Formula & Symmetry & Case & experiment & Functional & Volume per atom [Å^3/atom] \\
\hline
LaRhBiO6 & P312 & - & - & PBEsol & 14.3 \\
Au3Cs3I3KRb2 & Cm, monoclinic & - & - & r2SCAN+D3(BJ) & 47.2 \\
TeTi2 & P63/mmc, hexagonal & - & - & mBEEF & 19.6 \\
Pt2Si & I4/mmm & - & volume = 15.49 Å³/atom (diffraction) & LDA & 15.0 \\
CdO & R3m, rhombohedral & - & CdO (Fm-3m): volume = 12.95 Å³/atom (diffraction) & PET-OMAD-S (machine-learned potential) & 16.2 \\
LaPSc & I4/mmm, tetragonal & - & - & vdW-DF-cx & 23.0 \\
Heusler Co2SiTi & - & - & - & r2SCAN-L & 11.7 \\
Lu4N2S2Se & C2/m, monoclinic & - & - & HSE06 & 20.6 \\
tetradymite Bi2STe2 & - & - & volume = 32.29 Å³/atom (diffraction) & vdW-DF-C09 & 30.7 \\
AuLaO2S & P21, monoclinic & - & - & HSE12 & 20.4 \\
Cu2Ga2S3Se & Cm, monoclinic & - & - & rVV10 & 19.7 \\
AgAl2LaZn & Imm2, orthorhombic & - & - & r²SCAN & 20.8 \\
AsHSr & P21/m, monoclinic & - & - & GAM & 23.8 \\
GaO4ScZn & R3m, rhombohedral & biaxially strained by +1.5% in the (0001) plane & - & PBEsol & 11.4 \\
AsCaP3Pd2 & Imm2, orthorhombic & - & - & r²SCAN & 19.8 \\
CN4Ta3Ti2 & P-6m2, hexagonal & - & - & r2SCAN-L & 10.7 \\
Na2O4Pd3 & Immm, orthorhombic & - & - & PBEsol & 12.1 \\
NaScS2 & P-3m1 & - & - & OFR2 & 19.8 \\
HfPd2Zr3 & P4mm, tetragonal & - & - & TM & 19.5 \\
Cu3Mg4Zn & P4/mmm, tetragonal & - & - & LDA & 14.9 \\
Cl2K & C2/m, monoclinic & - & - & PBEsol & 31.3 \\
Mg4AuCu & I422 & - & - & TM & 18.5 \\
C2TaW & P-3m1, trigonal & - & - & SevenNet-l3i5 (machine-learned potential) & 10.9 \\
CuPd2Zn & Fm-3m, cubic & biaxially strained by -0.8% in the (110) plane & - & PBEsol & 13.2 \\